According to RPBE, GdAlO3 perovskite (Pnma) has a total (electronic + ionic) dielectric constant of 22.8. In the lab, it shows a static permittivity of 18 (perovskite, ceramic, at microwave frequency).

At the BEEF-vdW level, corundum-type titanium(III) oxide (R-3c, No. 167) shows a G$_{iso}$ of 86.9 GPa, an effective isotropic Young modulus Y of 229 GPa, a polycrystalline Poisson's ratio ν of 0.315, an elastic modulus C$_{11}$ of 324 GPa, an elastic modulus C$_{12}$ of 146 GPa and an elastic modulus C$_{13}$ of 155 GPa. Experimentally, it has a shear modulus of 94.51 GPa (α-Al2O3 type, 296 K, Hill average of single-crystal constants, ultrasonic pulse) and a Poisson's ratio of 0.303 (α-Al2O3 type, 300 K, Hill average of single-crystal constants, ultrasonic pulse).

According to MS2, kesterite Cu2ZnGeS4 (I-4) has a unit cell dimension a of 5.301 Å and a unit-cell parameter c of 10.520 Å. When it is measured, a = 5.342, c = 10.51 Å (X-ray diffraction).

At the RPBE level, olivine-type lithium nickel phosphate (remark: without LO-TO splitting) shows a highest Γ-point phonon frequency of 1055 cm-1.